Computed values

Crystal	Space group	Case	experiment	Method	Calculated E_gap [eV]
TaTi3C2N2	I4/mmm	-	-	HISS	0.00
CdCN2	R-3m	-1.5% uniaxial strain along [11-20]	-	HSE06	3.56
ordered Mg0.5Zn0.5S	Pmmn	-	-	r2SCAN	1.56
A15 Mo3Al	Pm-3n	-	band gap = 0 eV (a metal, no gap)	HSE06	0.00
TiGaSi	Cmcm	+1.6% uniaxial strain along [010]	-	PBEsol	0.00
CoPt2Cu	Pmmm	-	-	LDA	0.00
Ca2SSe	R3m	-	-	HSE06	3.15
Nb2Co	I4/mcm	-3% biaxial strain in the (110) plane	-	HSE06	0.00
KLiSnS2	C2/m	at 2 gigapascals	-	HSE06	2.51
Mo3In	Pm-3n	-	-	LDA	0.00
BaLaAu2Sn2	C2/m	-	-	HSE06	0.00
CsSn2F5	I4/mmm	-	-	WC	3.01